DFT results

Tersoff (force field) gives hexagonal-diamond Ge (#194) (at 1.5 GPa) a volume of 22.2 Å³ per atom. Measurements on Ge (Fd-3m) at ambient pressure find a volume of 22.63 Å³/atom (diffraction).
PET-MAD-S 1.6 (machine-learned potential) gives MgCu2GeTe4 (#82) a volume of 28.5 Å³ per atom.
PET-OMat-S (machine-learned potential) predicts that Sb3InO4Se2 (#38) (at 16 GPa) has a volume of 14.8 Å³ per atom.
rev-vdW-DF2 gives B2CSe (P3m1) a volume of 11.0 Å³ per atom.
SevenNet-0 (machine-learned potential) gives HfTa3C4 (Pm-3m) (+3% biaxial strain in the (111) plane) a volume of 11.8 Å³ per atom.
PET-OMAD-S (machine-learned potential) predicts that Ti3N2O3 (Cm) (+0.5% biaxial strain in the (010) plane) has a volume of 11.3 Å³ per atom.
GGA-PBEsol predicts that CuNi4GaSe8 (#216) (-1.5% biaxial strain in the (110) plane) has a volume of 18.0 Å³ per atom.
GGA-PBEsol gives PtPdSi2 (#31) (-1% biaxial strain in the (010) plane) a volume of 14.6 Å³ per atom.
GGA-PBEsol gives ZnN2O6 (Pa-3) a volume of 11.6 Å³ per atom.
GFN1-xTB (tight binding) predicts that Ti4C3N (#221) (-1.5% uniaxial strain along [001]) has a volume of 9.6 Å³ per atom.
EAM (force field) predicts that Fe7CoPtNi5 (#99) has a volume of 11.5 Å³ per atom.
PET-OMat-S (machine-learned potential) predicts that PbHgS2 (#156) has a volume of 31.4 Å³ per atom.